Relaxed structures from a DFT study of interstitial Ni in HfO2 (P42/nmc)

They can include metastable forms and reference structures, such as a clean host or a free molecule. Learned potentials proposed many of the starting structures, and made any amorphous part.

A periodic cell (Hf20NiO40), relaxed in r2SCAN with forces of up to 0.20 eV/Å left:
61
Lattice="3.5764 7.1528 -5.2019 3.5764 7.1528 5.2019 7.1528 -3.5764 -5.2019" pbc="T T T"
O 9.833 2.703 -8.088
O 8.021 4.46 -7.537
Hf 6.265 4.47 -6.48
Hf 9.809 4.464 -6.532
O 6.248 2.658 -5.49
O 9.818 2.709 -5.484
O 6.195 6.282 -5.549
O 13.405 9.777 -5.507
O 9.847 6.201 -5.439
O 8.077 0.913 -4.956
O 4.475 4.434 -4.989
O 7.986 4.473 -4.927
O 8.191 8.029 -4.875
O 11.545 8.05 -4.932
Hf 4.423 6.2 -3.966
Hf 8.135 9.909 -3.967
Hf 7.954 -0.835 -3.883
Hf 4.486 2.676 -3.909
Hf 8.05 2.686 -3.918
Hf 8.137 6.223 -3.856
Hf 11.646 6.266 -3.928
Hf 11.643 9.828 -3.916
Ni 6.271 8.18 -3.736
O 6.24 6.23 -2.958
O 6.284 9.973 -2.995
O 2.685 2.623 -2.939
O 9.823 2.623 -2.9
O 6.269 2.74 -2.903
O 9.86 9.782 -2.886
O 6.21 -0.897 -2.823
O 9.899 6.235 -2.835
O 4.443 4.468 -2.38
O 11.669 8.032 -2.353
O 8.101 11.633 -2.376
O 4.507 0.931 -2.298
O 8.007 0.886 -2.335
O 8.075 4.49 -2.323
O 8.077 7.946 -2.216
O 4.459 8.099 -2.216
Hf 2.69 0.889 -1.398
Hf 6.242 4.464 -1.384
Hf 6.28 11.609 -1.393
Hf 2.693 4.485 -1.286
Hf 9.893 8.057 -1.337
Hf 6.259 0.862 -1.24
Hf 9.843 4.492 -1.236
Hf 6.266 8.007 -1.187
O 2.702 2.654 -0.377
O 6.257 2.733 -0.302
O 6.296 6.186 -0.289
O 6.213 9.868 -0.328
O 9.826 6.315 -0.241
O 4.438 4.507 0.205
O 0.728 0.905 0.34
O 8.135 4.457 0.282
O 4.543 8.022 0.339
O 7.96 8.049 0.34
Hf 8.042 6.24 1.291
Hf 4.467 6.254 1.317
O 6.276 6.291 2.289
O 4.449 7.981 2.912

A periodic cell (Hf20NiO40, charge -1, atomic moments summing to 0.8 μB), relaxed in r2SCAN with forces of up to 0.16 eV/Å left:
61
Lattice="3.5764 7.1528 -5.2019 3.5764 7.1528 5.2019 7.1528 -3.5764 -5.2019" pbc="T T T"
O 9.626 2.704 -7.977
O 8.024 4.61 -7.527
Hf 6.281 4.389 -6.484
Hf 9.781 4.391 -6.455
O 6.484 6.257 -5.703
O 6.181 2.604 -5.527
O 9.885 2.638 -5.411
O 9.831 6.139 -5.417
O 13.285 9.772 -5.403
O 8.292 8.007 -4.979
O 8.038 4.35 -4.945
O 4.474 4.474 -4.945
O 8.082 0.871 -4.846
O 11.531 7.961 -4.846
Ni 6.097 7.613 -4.241
Hf 4.488 2.611 -3.991
Hf 11.494 9.82 -3.99
Hf 8.121 -1.023 -3.931
Hf 8.09 6.143 -3.937
Hf 7.921 9.694 -3.92
Hf 8.085 2.629 -3.793
Hf 4.221 6.116 -3.771
Hf 11.596 6.183 -3.834
O 6.226 2.934 -3.002
O 6.207 6.046 -3.009
O 2.715 2.645 -2.95
O 9.779 9.896 -2.908
O 6.236 10.2 -2.853
O 6.366 -0.842 -2.802
O 9.899 2.788 -2.842
O 9.807 6.271 -2.824
O 4.636 0.998 -2.406
O 4.328 4.534 -2.283
O 8.075 4.493 -2.303
O 4.401 7.985 -2.26
O 11.578 7.977 -2.263
O 8.026 8.082 -2.321
O 8.131 11.862 -2.281
O 8.043 1.172 -2.201
Hf 2.8 0.888 -1.525
Hf 6.209 4.432 -1.388
Hf 9.844 4.411 -1.265
Hf 6.219 8.018 -1.332
Hf 9.787 7.963 -1.3
Hf 6.325 11.631 -1.316
Hf 6.321 0.784 -1.212
Hf 2.591 4.453 -1.228
O 6.365 2.676 -0.361
O 6.103 6.225 -0.427
O 2.659 2.636 -0.342
O 6.296 9.823 -0.332
O 9.852 6.241 -0.222
O 8.018 7.968 0.228
O 0.63 0.766 0.348
O 4.47 4.368 0.304
O 8.027 4.504 0.287
O 4.482 8.032 0.324
Hf 4.52 6.176 1.242
Hf 8.189 6.237 1.331
O 6.328 6.503 2.12
O 4.478 8.159 2.96
